Calculated properties

Q: What does DFT-r2SCAN give for PbMg4Se5 (Imm2, orthorhombic)?
A: The lowest q = 0 optical phonon frequency ν_opt (minus sign if imaginary) is 28.59 cm^-1, the average high-frequency dielectric constant is 4.985 and the directionally averaged long-wavelength refractive index is 2.233.

Task: estimate the Stillinger-Weber (force field) result for Cd3Zn3S2Te4 (Cm, monoclinic) (+0.5% (001) biaxial strain).
Answer: lowest q = 0 optical phonon frequency ν_opt (minus sign if imaginary) 51.03 cm^-1

Task: estimate the DFT-PBEsol result for CaRu2GeAs (I4mm, tetragonal) (+1% (100) biaxial strain, out-of-plane dimension fixed).
Answer: lowest q = 0 optical phonon frequency ν_opt (minus sign if imaginary) 137.5 cm^-1

Q: What does PET-MAD-S 1.6 (machine-learned potential) give for ZrTiW2Si2 (P4mm)?
A: The lowest q = 0 optical phonon frequency ν_opt (minus sign if imaginary) is 130.0 cm^-1.

Q: What does DFT-HSE06 give for In2GaAlP4 (P3m1) (at 6 GPa)?
A: The lowest q = 0 optical phonon frequency ν_opt (minus sign if imaginary) is 44.21 cm^-1.

Task: estimate the PET-OMat-S (machine-learned potential) result for VGe2 (I4/mmm).
Answer: lowest q = 0 optical phonon frequency ν_opt (minus sign if imaginary) 157.4 cm^-1

Q: What does DFT-PBEsol give for ordered In0.75Al0.25P (R3m, rhombohedral) (strained +2.25% in shear between [11-20] and [0001])?
A: The lowest q = 0 optical phonon frequency ν_opt (minus sign if imaginary) is 43.77 cm^-1.

Task: estimate the SevenNet-l3i5 (machine-learned potential) result for LiLaTe2 (R-3m).
Answer: lowest q = 0 optical phonon frequency ν_opt (minus sign if imaginary) -25.09 cm^-1

Task: estimate the MACE-MPA-0 (machine-learned potential) result for Co3Ge2 (R-3m, rhombohedral).
Answer: lowest q = 0 optical phonon frequency ν_opt (minus sign if imaginary) 93.70 cm^-1

Task: estimate the EAM (force field) result for Ti2Ni (I4/mmm, tetragonal) (+1.2% (001) biaxial strain).
Answer: lowest q = 0 optical phonon frequency ν_opt (minus sign if imaginary) 209.9 cm^-1

Task: estimate the DFT (LDA) result for ordered Si0.125Ge0.875 (P-4m2, tetragonal) (uniaxial strain ε = -3% along [110]).
Answer: lowest q = 0 optical phonon frequency ν_opt (minus sign if imaginary) 66.89 cm^-1

Q: What does DFT-r2SCAN give for ordered In0.25Al0.75P (Amm2, orthorhombic)?
A: The lowest q = 0 optical phonon frequency ν_opt (minus sign if imaginary) is 73.04 cm^-1, the mean phonon thermal conductivity κ_ph at a temperature of 300 K is 38.05 W m⁻¹ K⁻¹ and the isotopically pure lattice thermal conductivity κ_pure at 300 K, averaged over x, y and z is 38.13 W m⁻¹ K⁻¹.

Task: estimate the DFT-PBEsol result for NbW2Mo5 (I4/mmm).
Answer: lowest q = 0 optical phonon frequency ν_opt (minus sign if imaginary) 135.6 cm^-1, phonon-limited basal-plane resistivity at 300 K 4.472 μΩ-cm, c-axis ρ_e-ph at 300 K 4.450 μΩ-cm, EPC constant λ 0.287 and electronic MFP λ_e (T = 300 K) 17.78 nm

Q: What does DFT-PBEsol give for Al2BPAs2 (P3m1, trigonal) (at 12 GPa)?
A: The lowest q = 0 optical phonon frequency ν_opt (minus sign if imaginary) is 35.13 cm^-1.

Task: estimate the DFT-PBEsol result for LiScPb2O6 (R3, rhombohedral) (uniaxial ε_[11-20] = +1.6%, ε_⊥ = 0).
Answer: lowest q = 0 optical phonon frequency ν_opt (minus sign if imaginary) 116.3 cm^-1

Q: What does rVV10 give for GeAs2Te4 (R-3m, rhombohedral) (-1.2% (0001) biaxial strain)?
A: The lowest q = 0 optical phonon frequency ν_opt (minus sign if imaginary) is -59.36 cm^-1.

Task: estimate the PET-OMat-S (machine-learned potential) result for rhombohedral BaBiO3 (uniaxial strain ε = +0.8% along [0001]).
Answer: lowest q = 0 optical phonon frequency ν_opt (minus sign if imaginary) 44.64 cm^-1

Task: estimate the HSEsol result for CaZr2Pt2 (I4/mmm, tetragonal).
Answer: lowest q = 0 optical phonon frequency ν_opt (minus sign if imaginary) 108.0 cm^-1

Q: What does PET-MAD-S 1.6 (machine-learned potential) give for LiIn2BiI6 (R3, rhombohedral)?
A: The lowest q = 0 optical phonon frequency ν_opt (minus sign if imaginary) is 13.59 cm^-1.

Q: What does HSEsol give for PdSi2 (I4/mcm, tetragonal)?
A: The lowest q = 0 optical phonon frequency ν_opt (minus sign if imaginary) is 82.54 cm^-1.

Task: estimate the DFT-r2SCAN result for Cs4AuI2Cl (P2/m, monoclinic).
Answer: lowest q = 0 optical phonon frequency ν_opt (minus sign if imaginary) 19.70 cm^-1, average high-frequency dielectric constant 2.784 and directionally averaged long-wavelength refractive index 1.668

Q: What does DFT-HSE06 give for stannite Cu2ZnGeS4 (uniaxial strain ε = +1.6% along [001])?
A: The lowest q = 0 optical phonon frequency ν_opt (minus sign if imaginary) is 82.33 cm^-1.

Task: estimate the r2SCAN+D3(BJ) result for normal spinel MgAl2O4.
Answer: lowest q = 0 optical phonon frequency ν_opt (minus sign if imaginary) 266.3 cm^-1, average high-frequency dielectric constant 2.897, directionally averaged long-wavelength refractive index 1.702 and extraordinary minus ordinary refractive index 0.000
Experimentally, it has an electronic permittivity of 2.77 (300 K, infrared reflectance) and a refractive index of 1.72 (mean index).

Task: estimate the DFT-HSE06 result for SrAs2 (P21/m, monoclinic).
Answer: lowest q = 0 optical phonon frequency ν_opt (minus sign if imaginary) 71.73 cm^-1

Q: What does DFT-PBEsol give for ordered Si0.5Ge0.5 (R-3m, rhombohedral) (+3% (11-20) biaxial strain)?
A: The lowest q = 0 optical phonon frequency ν_opt (minus sign if imaginary) is 56.39 cm^-1.

Q: What does DFT-HSE06 give for ordered Cd0.75Zn0.25S0.25Te0.75 (R3m, rhombohedral) (+1.5% (11-20) biaxial strain)?
A: The lowest q = 0 optical phonon frequency ν_opt (minus sign if imaginary) is 27.48 cm^-1.

Q: What does DFT-r2SCAN give for MgZn2Se3 (Cmc21, orthorhombic)?
A: The lowest q = 0 optical phonon frequency ν_opt (minus sign if imaginary) is 55.33 cm^-1, the average high-frequency dielectric constant is 5.495 and the directionally averaged long-wavelength refractive index is 2.344.

Q: What does MACE-MPA-0+D3(BJ) (machine-learned potential) give for InBiS3 (Cmc21, orthorhombic)?
A: The lowest q = 0 optical phonon frequency ν_opt (minus sign if imaginary) is 20.96 cm^-1.

Q: What does DFT-HSE06 give for TiPdAuIn (F-43m)?
A: The lowest q = 0 optical phonon frequency ν_opt (minus sign if imaginary) is 83.54 cm^-1.

Task: estimate the DFT-r2SCAN result for BaSrAsI (R3m, rhombohedral) (+1.6% (11-20) biaxial strain).
Answer: lowest q = 0 optical phonon frequency ν_opt (minus sign if imaginary) 47.97 cm^-1

Task: estimate the DFT-r2SCAN result for ordered CaAuP0.5Sb0.5 (P3m1, trigonal).
Answer: lowest q = 0 optical phonon frequency ν_opt (minus sign if imaginary) 49.10 cm^-1

Task: estimate the DFT-PBEsol result for Ba2SrP2O6 (C2/m, monoclinic) (lattice parameters set to Ba2SrB2O6 values).
Answer: lowest q = 0 optical phonon frequency ν_opt (minus sign if imaginary) -530.0 cm^-1